Computed values

Task: estimate the r2SCAN+rVV10 result for orthorhombic CaPb3Te4 in Cmmm.
Answer: magnetization M 0.00 μ_B/atom

Q: What does HSE06 give for rhombohedral In3SnO6 in R-3?
A: The magnetization M is 0.00 μ_B/atom.

Q: What does r2SCAN give for orthorhombic Y2AuSe in Cmcm?
A: The magnetization M is 0.00 μ_B/atom.

Q: What does r2SCAN+rVV10 give for TaRhGa in P63/mmc?
A: The magnetization M is 0.00 μ_B/atom.

Q: What does r2SCAN+U give for CaFeO2 in P-421m?
A: The magnetization M is 0.00 μ_B/atom.

Q: What does r2SCAN give for Gd2S3-type Y2O3 in Pnma?
A: The magnetization M is 0.00 μ_B/atom.

Task: estimate the HSE06 result for K2Al2Sb2O7 in P-3m1.
Answer: magnetization M 0.00 μ_B/atom

Task: estimate the r2SCAN+rVV10 result for warwickite-type MgGaO(BO3).
Answer: magnetization M 0.00 μ_B/atom

Task: estimate the r2SCAN+rVV10 result for tetragonal BaPbCl2F2 in P4mm.
Answer: magnetization M 0.00 μ_B/atom

Q: What does HSEsol give for trigonal BaMgO2 in P3_121?
A: The magnetization M is 0.00 μ_B/atom.

Task: estimate the HSE06 result for tetragonal ordered Mg0.2Zn0.8Te in I-4.
Answer: magnetization M 0.00 μ_B/atom

Task: estimate the r2SCAN result for rhombohedral Li8PdO6 in R-3.
Answer: magnetization M 0.00 μ_B/atom

Task: estimate the r2SCAN result for orthorhombic SrPd2Al in Pmmn.
Answer: magnetization M 0.00 μ_B/atom

Task: estimate the r2SCAN result for orthorhombic La3Ni3Zn in Cmcm.
Answer: magnetization M 0.00 μ_B/atom

Q: What does r2SCAN give for rhombohedral PdGeF6 in R-3?
A: The magnetization M is 0.00 μ_B/atom.

Task: estimate the r2SCAN result for Co2MnAl in Fm-3m.
Answer: magnetization M 1.03 μ_B/atom
As measured, Co2MnAl (Fm-3m) has a saturation moment per atom of 1.002 μB (polycrystal, 4.2 K, magnetisation at 70 kOe).

Task: estimate the r2SCAN result for cubic Cu4(SO4)Te in P2_13.
Answer: magnetization M 0.00 μ_B/atom

Task: estimate the r2SCAN result for monoclinic Ca2HoBiMn4O12 in Pm (remark: 4f moments left out).
Answer: magnetization M 0.70 μ_B/atom

Task: estimate the optB86b-vdW result for alpha-SnS in Pnma.
Answer: magnetization M 0.00 μ_B/atom

Q: What does r2SCAN give for orthorhombic LuRhO3 in Pnma?
A: The magnetization M is 0.00 μ_B/atom.

Q: What does r2SCAN give for CePt3B in P4mm (remark: the magnetic order is undecided)?
A: The magnetization M is 0.18 μ_B/atom.

Task: estimate the r2SCAN result for hexagonal Sc3Hf2Sb3 in P6_3/mcm.
Answer: magnetization M 0.00 μ_B/atom

Q: What does r2SCAN+rVV10 give for monoclinic Bi3InTe6 in Cm?
A: The magnetization M is 0.00 μ_B/atom.

Task: estimate the r2SCAN result for trigonal Mg2ZnP2 in P3m1.
Answer: magnetization M 0.00 μ_B/atom

Q: What does r2SCAN give for tetragonal CrGa2 in P4/mmm?
A: The magnetization M is 0.00 μ_B/atom.

Task: estimate the r2SCAN result for Nd11Rh4Cd9 in Cmmm (remark: 4f moments left out; the magnetic order is undecided).
Answer: magnetization M 0.03 μ_B/atom

Q: What does r2SCAN give for rock-salt MnO?
A: The magnetization M is 0.00 μ_B/atom.

Q: What does r2SCAN+rVV10 give for monoclinic Sn2P2S6 in P2_1/c?
A: The magnetization M is 0.00 μ_B/atom.

Q: What does r2SCAN give for monoclinic GaSiO3 in P2_1?
A: The magnetization M is 0.00 μ_B/atom.

Q: What does r2SCAN+rVV10 give for hexagonal YGaO3 in P6_3cm?
A: The magnetization M is 0.00 μ_B/atom.

Q: What does r2SCAN give for tetragonal Cd3Mn2Te5 in I-4m2?
A: The magnetization M is 0.00 μ_B/atom.

Task: estimate the r2SCAN result for orthorhombic PbMg2O4 in Imma.
Answer: magnetization M 0.00 μ_B/atom